Simulation summary

## SmCu2O4 in I41/a, no spin
GGA-PBE results
ΔE<sub>f</sub>: -1.62 eV per atom

## Ba8PdTe5O24 in R3m
r²SCAN results
ΔE<sub>f</sub>: -2.07 eV per atom

## Na<sub>2</sub>CdSe<sub>2</sub> in P3m1
r2SCAN+rVV10 results
ΔE<sub>f</sub>: -1.04 eV per atom

## Na<sub>2</sub>Al<sub>2</sub>O(BO<sub>3</sub>)<sub>2</sub> in P-31c
HSE06 results
calculated band gap: 6.10 eV

## HfPd2 in I4/mmm
GGA-PBE results
crystal density: 12.57 g/cm3
energy above the convex hull of competing phases: 12 meV/atom
cohesive energy: 5.41 eV per atom
DOS at E<sub>F</sub>: 0.64 per eV per atom

## BiPt3Se5 in P31c
GGA-PBEsol results
magnetization M: 0.00 μB/atom

## NbNi4Sb in F-43m
GGA-PBE results
magnetization M: 0.00 μB/atom

## NaYF<sub>4</sub> in P1
GGA-PBE results
crystal density: 4.14 g/cm3
energy above the convex hull of competing phases: 4 meV/atom
cohesive energy: 5.33 eV per atom
observed: NaYF4 (β, fluorite structure, Fm-3m): density 3.87 g/cm³ (298 K)

## KCaSb in F-43m
r²SCAN results
average volume per atom: 39.0 Å³ per atom

## Tl<sub>2</sub>Cu<sub>2</sub>GeTe<sub>4</sub> in Fmm2
HSEsol results
ΔE<sub>f</sub>: -0.22 eV per atom

## K<sub>2</sub>NaCoF<sub>6</sub> in Fm-3m, no spin
r2SCAN+U results
crystal density: 3.41 g/cm3

## SrSnS<sub>3</sub> in Pnma
GGA-PBE results
magnetization M: 0.00 μB/atom

## La<sub>2</sub>LuAlO<sub>6</sub> in R-3
r²SCAN results
average volume per atom: 12.7 Å³ per atom

## Na<sub>2</sub>Fe<sub>2</sub>OS<sub>2</sub> in I4/mmm
r2SCAN+rVV10 results
current spin polarization along the optimal direction: 0.0 %
maximum altermagnetic spin splitting: 0.00 eV
avg. altermagnetic splitting ΔE<sub>avg</sub>: 0.000 eV
stabilization energy of the best altermagnetic state over the best non-altermagnetic state: -32.6 meV per magnetic atom

## V5Be2B4 in Immm
r²SCAN results
magnetization M: 0.00 μB/atom

## Ba2FeMoO6 (barium iron molybdate) in I4/mmm, #139
r2SCAN+U results
average volume per atom: 13.5 Å³ per atom
observed: Ba2FeMoO6 (Fm-3m): volume 13.13 Å³/atom (diffraction)

## Mn<sub>4</sub>Mo<sub>3</sub>O<sub>13</sub> in P-43m
r2SCAN+U results
average volume per atom: 31.6 Å³ per atom

## TiW2 in I4/mmm
r²SCAN results
magnetization M: 0.00 μB/atom

## Tm<sub>3</sub>Lu<sub>3</sub>PtBi<sub>2</sub> in P-62m
r²SCAN results
bulk modulus K: 70 GPa

## PrThSbS in P6<sub>3</sub>mc
r2SCAN+rVV10 results
ΔE<sub>f</sub>: -1.68 eV per atom

## LiZnBO3 in P-6
r²SCAN results
ΔE<sub>f</sub>: -2.24 eV per atom

## Na<sub>4</sub>Ni<sub>3</sub>TeO<sub>8</sub> in R-3m
r²SCAN results
remark: the magnetic order is undecided
largest local moment: 1.63 μB
net magnetization: 0.00 T
energy change from FM to the most stable non-FM ordering: -0.4 meV per magnetic atom

## LiRhTe<sub>4</sub> in P2<sub>1</sub>/c
r²SCAN results
average volume per atom: 24.9 Å³ per atom

## ZnTe in P6<sub>4</sub>22
HSEsol results
calculated band gap: 1.34 eV
observed: ZnTe (cubic, F-43m): band gap 2.2 eV (298 K)

## Sr<sub>2</sub>Zn<sub>2</sub>O(BO<sub>3</sub>)<sub>2</sub> in P-3
HSE06 results
calculated E<sub>g</sub> (direct): 4.44 eV

## V<sub>7</sub>Al<sub>3</sub> in Cm
r²SCAN results
largest local moment: 1.85 μB
net magnetization: 0.00 T
absolute DOS spin polarization at E<sub>F</sub>: 0.0 %

## YAgTe<sub>2</sub> in Fd-3m
r2SCAN+rVV10 results
magnetization M: 0.00 μB/atom

## Cs<sub>4</sub>CoFe<sub>3</sub>O<sub>8</sub> in P1
r2SCAN+U results
magnetization M: 0.06 μB/atom

## U2FeSb4 in P-4m2
GGA-PBE results
magnetization M: 0.00 μB/atom

## CrRuOs in Ama2
r²SCAN results
bulk modulus K: 253 GPa

## Cs<sub>2</sub>Cr<sub>3</sub>SbTe<sub>2</sub> in Amm2
r²SCAN results
ΔE<sub>f</sub>: -0.53 eV per atom

## Na<sub>2</sub>PbO<sub>3</sub> in C2/m
HSE06 results
calculated E<sub>g</sub> (direct): 2.67 eV